Calculations on HfZn2 [Fd-3m] (lattice fixed to that of HfCo2) with DFT-r2SCAN yield a bulk modulus of 235 GPa. Calculations on B5AlN6 [R3] with DFT-PBEsol yield a volume of 6.6 Å³ per atom. Calculations on willemite-II trisilicon tetranitride with MACE-MPA-0 (machine-learned potential) yield a shear modulus (Hill average) of 152.8 GPa, a Young's modulus (Hill average) of 383.1 GPa, an elastic constant C11 of 383.3 GPa, an elastic constant C12 of 197.4 GPa and an elastic constant C44 of 213.2 GPa. In experiments on Si3N4 (phase not stated), the Young's modulus is 310 GPa (bulk). In experiments on Si3N4 (β, P63/m), the shear modulus is 126 GPa (ceramic, isotropic polycrystal). Calculations on V5B2Si [I4/mcm] (-2% (001) biaxial strain) with DFT-r2SCAN yield a density of states within about 0.4 eV of the Fermi level of 0.412 states/eV per atom, an energy relative to the unstrained cell of 15.90 meV/atom and a mean in-plane stress, positive in tension of -11.78 GPa. With DFT (LDA), we obtain for germanium(II) selenide [Cmcm] a calculated band gap of 0.32 eV. Experiment gives GeSe (orthorhombic, Pnma) a band gap of 1.1 eV (indirect). With DFT-PBE, we obtain for MnPdPtNi [Pmmm] (lattice fixed to that of MnCoPtNi) a mean Fermi velocity of 3.105 10⁵ m/s, a largest spin moment on one atom of 3.415 μB, a Drude plasma energy (mean over directions) of 5.835 eV and a resistivity times mean free path, ρλ (mean over directions) of 7.449 10⁻¹⁶ Ω m². With DFT-PBE, we obtain for W2Co2CuAl3 [Pmmm] (+0.75% (100) biaxial strain) a density of states within about 0.2 eV of the Fermi level of 0.802 states/eV per atom, an energy relative to the unstrained cell of 0.629 meV/atom and a mean in-plane stress, positive in tension of 0.993 GPa. With DFT-PBE, we obtain for Pt10PbSnSi2 [Pmmm] (+5.4% shear strain between [100] and [010]) a density of states within about 0.4 eV of the Fermi level of 0.229 states/eV per atom. With DFT-PBE, we obtain for Ag3Hg3Sn2 [Pmm2] a volume of 23.2 Å³ per atom. Calculations on CsW2S6 [Fd-3m] with DFT-PBE yield a volume of 27.8 Å³ per atom. Calculations on Li8SiGeO8 [Amm2] (+1% uniaxial strain along [010]) with DFT-PBE yield a volume of 9.6 Å³ per atom. Calculations on ordered W0.5Mo0.5 [R-3m] (lattice fixed to that of NbMo) with DFT-PBEsol yield a density of states within about 0.2 eV of the Fermi level of 0.765 states/eV per atom. Calculations on TiSiC2 [P6_3mc] (-2% (0001) biaxial strain) with PET-OMAD-S (machine-learned potential) yield a volume of 11.3 Å³ per atom. With DFT-PBEsol, we obtain for WSiGe [P3212] (-1.5% uniaxial strain along [0001]) (remark: without LO-TO splitting) a top optical phonon of 377 cm⁻¹. Calculations on HfTiN [Cmmm] (uniaxial strain ∥ [010]: -1%) with PET-OMAD-S (machine-learned potential) yield an energy relative to the unstrained cell of 1.420 meV/atom and a uniaxial stress, positive in tension of -3.428 GPa. Calculations on Mg4ZnCdO6 [Pm] (+1% biaxial strain in the (001) plane) with MACE-MPA-0 (machine-learned potential) yield an energy relative to the unstrained cell of 1.970 meV/atom and a mean in-plane stress, positive in tension of 2.977 GPa. Calculations on wurtzite cadmium(II) telluride [P6_3mc] (uniaxial strain ∥ [0001]: -1%) with GLLB-SC yield a calculated smallest direct gap of 1.319 eV. When CdTe (P63mc) is measured, the band gap is 1.47 eV (film, UV-Vis absorption). With LAK, we obtain for Ge2Si [C2/m] (under 8 GPa) a volume of 20.9 Å³ per atom. With PBE+D3(BJ), we obtain for W3VSe8 [P3m1] a density of 8.635 g/cm³, a mean distance to the nearest neighbour of 2.521 Å, a lattice constant a of 3.291 Å, a lattice constant c of 25.31 Å and a mean distance from the W site to its 6 nearest neighbours of 2.536 Å. Calculations on CuCo3 [P-6m2] with DFT-r2SCAN yield a net moment of 1.34 μB per atom. Calculations on Pd3Cu3Sn2 [R3m] with PET-OMat-S (machine-learned potential) yield a shear modulus (Hill average) of 17.86 GPa, a Young's modulus (Hill average) of 51.20 GPa, an elastic constant C11 of 192.6 GPa, an elastic constant C12 of 112.9 GPa, an elastic constant C13 of 86.50 GPa and an elastic constant C33 of 193.4 GPa. With PET-OMat-S (machine-learned potential), we obtain for Cr4N [P-43m] an energy of formation of 0.29 eV per atom. Calculations on ordered W0.5Mo0.5SeTe [P-6m2] (biaxially strained by -2.25% in the (0001) plane, cell otherwise fixed) with SevenNet-0+D3(BJ) (machine-learned potential) yield an energy relative to the unstrained cell of 15.15 meV/atom and a mean in-plane stress, positive in tension of -5.121 GPa. Calculations on TaVSi4 [P2] with DFT (LDA) yield an energy of formation of -0.55 eV per atom. Calculations on Cu2GaAlO4 [P-3m1] (-3% biaxial strain in the (0001) plane, other dimensions held) with DFT-r2SCAN yield a mean electron mass of 0.58 electron masses. With DFT-PBEsol, we obtain for SnZn2Se3 [Immm] a calculated band gap of 0.00 eV. With revPBE, we obtain for TiTaC2 [R3m] (-1% (0001) biaxial strain) a density of states within about 0.2 eV of the Fermi level of 0.360 states/eV per atom and a mean Fermi velocity of 4.867 10⁵ m/s. Calculations on CoNi3Ag2Sn2 [Pm] with DFT-PBE yield a volume of 15.1 Å³ per atom. With DFT-PBE, we obtain for a 2D sheet of ordered MoSe0.5S1.5 (isotropic in-plane strain of +1.6%) a mean distance to the nearest neighbour of 2.443 Å, a height between the outermost atoms of 3.424 Å, a shortest distance from Se to its first shell of neighbours of 2.554 Å and a longest distance from Se to its first shell of neighbours of 2.557 Å. With DFT-PBE, we obtain for magnesium germanium nitride [P3m1] (strained +4.5% in shear between [1-100] and [0001]) (remark: without LO-TO splitting) a top optical phonon of 794 cm⁻¹. With HSE06@PBE, we obtain for ordered Bi2S1.5Te1.5 [Cm] a calculated smallest direct gap of 0.720 eV. Measurements on Bi2S1.5Te1.5 (alloy, R-3m) find a band gap of 0.2 eV (ARPES at 10-80 K). Calculations on CdHgZnTe3 [Cm] (ordered Cm structure with 57% unlike-atom pairs) with BLYP (remark: doubtful: it includes the strain energy of another functional's geometry) yield an energy relative to the Cm order with 71% unlike pairs of -0.393 meV/atom.